First-principles data

crystal & symmetry & system & method & remark & result & expt. \\
\hline
Mn4Nb2O9 & P-3c1, #165 & on the r2SCAN+rVV10 structure & HSE06 & on the structure from r²SCAN+rVV10 & optical dielectric constant 4.78 & - \\
NaV2O4 & C2/c, #15 & - & r2SCAN+D3 & - & formation energy from the elements -2.52 eV atom⁻¹ & - \\
C15 GdFe2 & Fd-3m, #227 & - & revPBE+D3 & - & a-axis length 7.151 Å & a = 7.39 Å (MgCu2 type (C15), X-ray diffraction) \\
Ag7PbP3S12 & P21/c, #14 & - & OFR2 & - & formation energy from the elements -0.25 eV atom⁻¹ & - \\
A15 Mo3Ga & Pm-3n & - & LDA & - & formation energy from the elements -0.21 eV atom⁻¹ & formation enthalpy = -66.4 kJ/mol (powder, high-temperature direct synthesis calorimetry) \\
hcp Y & - & - & LAK & - & net magnetic moment μ 0.74 μ_B/atom & - \\
perite (PbBiO2Cl) & - & - & MS2 & - & calculated direct gap Eg^dir 2.13 eV & optical gap = 2.45 eV (at an unstated temperature, by diffuse reflectance, on a powder) \\
NaCeP2Se6 & P21/c, #14 & - & vdW-DF3-opt2 & - & net magnetic moment μ 0.10 μ_B/atom & - \\